[HSEsol] Cr2GeC MAX phase: C33 = 248 GPa, C44 = 111 GPa, C66 = 91.0 GPa
[DFT-PBEsol] rock-salt AgBr (#225): enthalpy of formation = -0.27 eV atom⁻¹ [measured: formation enthalpy = -0.5203 eV/atom (298.15 K)]
[SCAN] δ-AlO(OH) (#31): enthalpy of formation = -2.52 eV atom⁻¹ [measured: AlO(OH) (boehmite, Cmcm): formation enthalpy = -990.4 kJ/mol, or -2.566 eV/atom (298.15 K)]
[LAK] O1 Tl2 (#166): volume = 26.5 Å^3/atom [measured: volume = 22.51 Å³/atom (diffraction)]
[r2SCAN0] chalcopyrite AgInS2 (I-42d): a-axis lattice constant = 5.899 Å, unit-cell parameter c = 11.267 Å [measured: a = 5.828, c = 11.19 Å (chalcopyrite, 298 K, low-temperature form)]
[DFT-PBEsol] Nb5 Si3 (#140): a-axis lattice constant = 6.548 Å, unit-cell parameter c = 11.807 Å [measured: a = 6.557, c = 11.86 Å (α, tetragonal)]
[DFT-HSE06] trigonal SrGe2: volume = 25.4 Å^3/atom [measured: volume = 25.11 Å³/atom (diffraction)]
[vdW-DF3-opt2] K1 O8 W2 Yb1 (#15): volume = 13.0 Å^3/atom
[rev-vdW-DF2] Ca1 O6 Sr2 W1 (#14): a-axis lattice constant = 5.759 Å, cell length b = 5.885 Å, unit-cell parameter c = 10.029 Å, unit-cell angle β = 125.20 deg [measured: a = 5.77, b = 5.854 Å (powder X-ray diffraction, on the paper's own axes)]
[DFT-HSE06] CsCl-type CsAu (#221): volume = 42.0 Å^3/atom [measured: volume = 38.71 Å³/atom (diffraction)]
[revPBE] CaIrO3 (Cmcm): bulk elastic modulus = 148 GPa [measured: bulk modulus = 180.2 GPa (powder, in situ x-ray diffraction under pressure)]
[RPBE] monoclinic NiP2: calculated band-gap energy = 0.37 eV [measured: band gap = 0.5 eV (monoclinic, polycrystal, thermal gap extrapolated to 0 K, resistivity vs temperature)]